Calculated properties

Q: What does rSCAN give for orthorhombic platinum monogermanide (+1.5% biaxial strain in the (001) plane)?
A: The calculated band-gap energy is 0.00 eV.
Experimentally, unstrained PtGe (Pnma) has a band gap of 0 eV (a metal, no gap).

Task: estimate the DFT-PBE result for LiHSbNbO₆ in R3, No. 146.
Answer: CBM effective mass 0.96 m0

Q: What does DFT-PBE give for wurtzite AlN in P63mc (+1% uniaxial strain along [0001])?
A: The calculated direct band gap is 4.191 eV.
When unstrained AlN (wurtzite, P63mc) is measured, the band gap is 6.1 eV (0 K).

Task: estimate the DFT-PBEsol result for Cu₂AgCo in C2/m, No. 12.
Answer: magnetization M 0.39 μB/atom

Q: What does DFT-PBE give for L21 ZnNi₂Ge?
A: The volume is 12.3 Å^3/atom.

Task: estimate the DFT (LDA) result for Cu4In3GaO8 in P2/m.
Answer: calculated direct band gap 0.459 eV

Q: What does DFT-PBEsol give for HgCdS₂ in P3m1, No. 156?
A: The c33 is 93.83 GPa, the c44 is 13.85 GPa, the Poisson's ratio (Voigt–Reuss–Hill average) is 0.376, the longitudinal sound speed in the polycrystalline material is 3.646 km s⁻¹, the transverse sound velocity v_t of the polycrystalline aggregate is 1.627 km s⁻¹ and the θ_D from elastic constants is 186.5 K.

Task: estimate the MACE-MPA-0 (machine-learned potential) result for Cu (copper).
Answer: θ_D from elastic constants 333.5 K
In the lab, Cu (Fm-3m) shows a Debye temperature of 343 K (fcc).

Task: estimate the PET-OMat-S (machine-learned potential) result for Au₂BrI in R3m, No. 160 (remark: without LO-TO splitting).
Answer: maximum zone-center phonon frequency (no LO-TO splitting) 140 cm⁻¹

Task: estimate the PBEsol+D3 result for Ca₂BaF₆ in P3̄m1, No. 164 (P3m1 order with 17% unlike pairs) (remark: doubtful: it includes the strain energy of another functional's geometry).
Answer: total energy minus that of the P3̄m1 configuration in which 33% of pairs are unlike -3.815 meV atom⁻¹

Q: What does DFT-PBEsol give for zinc-blende SnGe?
A: The B_0 is 52 GPa.

Q: What does PET-OMat-S (machine-learned potential) give for Sn₂Pd₂CuAg₃ in Pm, No. 6?
A: The volume is 17.5 Å^3/atom.

Task: estimate the DFT-PBEsol result for Al₃In₅P₈ in R3m, No. 160 (R3m order with 25% unlike pairs).
Answer: volume 23.5 Å^3/atom

Task: estimate the DFT-r2SCAN result for Ga₃In₂As₅ in Imm2, No. 44 (-1.6% biaxial strain in the (001) plane).
Answer: calculated band-gap energy 0.47 eV
Measurements on Ga0.6In0.4As (alloy, F-43m) find a band gap of 0.9 eV (polycrystal, direct, n-type, extrapolated to 0 K, optical absorption).

Q: What does DFT-r2SCAN give for rutile ZnF2 in P42/mnm?
A: The volume is 11.5 Å^3/atom.
In the lab, it shows a volume of 11.56 Å³/atom (293 K, diffraction).

Task: estimate the rVV10 result for VNbS4 in P-6m2 (remark: doubtful).
Answer: electron spin polarization in an energy window around E_F -25.40 %

Q: What does DFT-PBEsol give for Na2CuBr3 in P-3m1?
A: The density is 4.197 g/cm3, the average distance from each atom to its closest neighbor is 2.806 Å, the lattice parameter a is 4.013 Å, the unit-cell parameter c is 9.909 Å and the Na-site bond length averaged over the 6 nearest neighbours is 2.928 Å.

Q: What does rev-vdW-DF2 give for SnGeTe₂ in R3m, No. 160 (remark: without LO-TO splitting)?
A: The maximum zone-center phonon frequency (no LO-TO splitting) is 149 cm⁻¹.

Task: estimate the DFT-PBE result for CdCO in I2₁2₁2₁, No. 24 (+1% biaxial strain in the (001) plane).
Answer: strain energy per atom 0.280 meV atom⁻¹ and mean in-plane stress σ_∥ (positive = tensile) 0.254 GPa

Task: estimate the PET-OMAD-S (machine-learned potential) result for vacancy-ordered double perovskite cesium hexaiodostannate(IV) (-1% uniaxial strain along [001]).
Answer: volume 42.5 Å^3/atom
When unstrained Cs2SnI6 (Fm-3m) is measured, the volume is 43.67 Å³/atom (293 K, diffraction).

Task: estimate the vdW-DF-C09 result for SnCdSb₂ in P3m1, No. 156 (+3% uniaxial strain along [0001], other dimensions held).
Answer: DOS near E_F (about ±0.2 eV) 0.284 states/eV per atom, strain energy per atom 6.263 meV atom⁻¹ and uniaxial stress (tension positive) 1.827 GPa

Task: estimate the PET-MAD-S 1.6 (machine-learned potential) result for rock-salt strontium sulphide in Fm3̄m, No. 225 (+2.4% biaxial strain in the (110) plane).
Answer: strain energy per atom 10.04 meV atom⁻¹ and mean in-plane stress σ_∥ (positive = tensile) 2.370 GPa

Task: estimate the DFT-PBE result for AlGaIn₂S₆ in P6̄m2, No. 187 (at 0.5 GPa).
Answer: volume 21.3 Å^3/atom

Task: estimate the DFT-PBEsol result for LuGe₂TaO₆ in Fm3̄m, No. 225.
Answer: volume 13.4 Å^3/atom